{"formula": "monoclinic CoGePt5Si2", "sg": "Pm, monoclinic", "case": "(001) plane strained biaxially by +1%", "xc": "PBEsol", "unit cell dimension a [angstrom]": 6.379, "b-axis lattice constant [angstrom]": 3.634, "unit cell dimension c [angstrom]": 6.328, "density [g/cm3]": 15.14, "nearest-neighbor distance averaged over all atoms [angstrom]": 2.390, "shortest bond length from Co to its first coordination sphere [angstrom]": 2.315}
{"formula": "hexagonal BaCaMn2O6", "sg": "P-6m2, hexagonal", "xc": "PBE", "maximum local spin moment [μ_B]": 2.718}
{"formula": "bismuth(III) sulfide", "case": "two-dimensional structure, +6% uniaxial strain along the shortest lattice vector, other dimensions fixed", "xc": "PBE+D3", "m_e* [m_e]": 0.15}
{"formula": "tetragonal O2Sc2Se", "sg": "I4/mmm, tetragonal", "xc": "LDA", "remark": "without LO-TO splitting", "highest-frequency Γ mode without LO–TO splitting [cm-1]": 627}
{"formula": "rhombohedral MoS4W", "sg": "R3m, rhombohedral", "xc": "PET-OMat-S+D3(BJ) (machine-learned potential)", "atomic volume [Å^3/atom]": 18}
{"formula": "orthorhombic H2PbSnV2", "sg": "Pmm2, orthorhombic", "xc": "PBEsol", "formation energy from the elements [eV per atom]": 0.1}
{"formula": "cubic HfMgO6SrTi", "sg": "F-43m, cubic", "case": "under 4 GPa pressure", "xc": "PBE", "atomic volume [Å^3/atom]": 12}
{"formula": "orthorhombic CMnNb", "sg": "Pnc2, orthorhombic", "case": "uniaxial [001] strain of +2.4%", "xc": "PBEsol", "net spin moment [Bohr magnetons per atom]": 0.5}
{"formula": "tetragonal As4Mg2SiSn", "sg": "I-4, tetragonal", "case": "(110) plane strained biaxially by -3%", "xc": "LDA", "ΔE vs. the undeformed cell [meV per atom]": 13.20, "avg. in-plane stress (+ = tension) [GPa]": -2.756}
{"formula": "monoclinic MnSbTe3", "sg": "C2/m, monoclinic", "xc": "r2SCAN+rVV10", "remark": "doubtful", "density of states N(E) averaged over approximately E_F ± 0.2 eV [states/eV per atom]": 0.240}
{"formula": "sudovikovite (platinum diselenide)", "xc": "r2SCAN", "remark": "doubtful", "density of states N(E) averaged over approximately E_F ± 0.2 eV [states/eV per atom]": 0.184, "mean Fermi velocity ⟨v_F⟩ [10⁵ m/s]": 3.835}
{"formula": "Cd2Cl3I5Mg2", "case": "two-dimensional structure, both in-plane lattice constants changed by +2%", "xc": "PBEsol", "electron affinity χ [eV]": 4.0}
{"formula": "monoclinic silica", "sg": "Cc, monoclinic", "case": "uniaxial [010] strain of +3%", "experimental value": "SiO2 (Cc): a = 18.54, b = 4.99, c = 23.83 Å (X-ray diffraction, on the paper's own axes); unstrained SiO2 (low tridymite (monoclinic), Cc): density = 2.26 g/cm³", "xc": "PBE", "unit cell dimension a [angstrom]": 5.082, "b-axis lattice constant [angstrom]": 9.063, "unit cell dimension c [angstrom]": 8.468, "density [g/cm3]": 2.047, "nearest-neighbor distance averaged over all atoms [angstrom]": 1.622, "shortest bond length from O to its first coordination sphere [angstrom]": 1.621}
{"formula": "InAg7O4", "sg": "C2/m", "case": "+0.75% biaxial strain in the (001) plane", "xc": "PBE", "remark": "doubtful: the average over energy may be far from the value at the Fermi level itself, and can even change the other way", "density of states N(E) averaged over approximately E_F ± 0.4 eV [states/eV per atom]": 0.088}
{"formula": "rutile TiO2", "sg": "P42/mnm", "case": "at 3 GPa", "experimental value": "TiO2 (rutile, P42/mnm) at ambient pressure: band gap = 3.03 eV (direct forbidden)", "xc": "PBE0", "theoretical E_gap [eV]": 4.1}
{"formula": "tetragonal titanium hydride", "xc": "rev-vdW-DF2", "remark": "without LO-TO splitting", "highest-frequency Γ mode without LO–TO splitting [cm-1]": 1389}